Calculated properties

We ran DFT (LDA) on CuFeSb (space group R-3m, rhombohedral) and found that its mean density of states in a window of roughly ±0.4 eV centred on EF is 0.771 states/eV per atom, its near-EF spin polarization is -37.26 % and its largest local spin magnetic moment μ_spin is 1.742 μ_B. Experimentally, CuFeSb (P4/nmm) has an ordered moment of 1.5 μB (for Fe, neutron powder diffraction). We ran DFT-PBEsol on MgCo6GaC2 (space group Fm-3m, cubic) and found that its mean density of states in a window of roughly ±0.4 eV centred on EF is 0.838 states/eV per atom, its near-EF spin polarization is -11.52 % and its largest local spin magnetic moment μ_spin is 0.177 μ_B.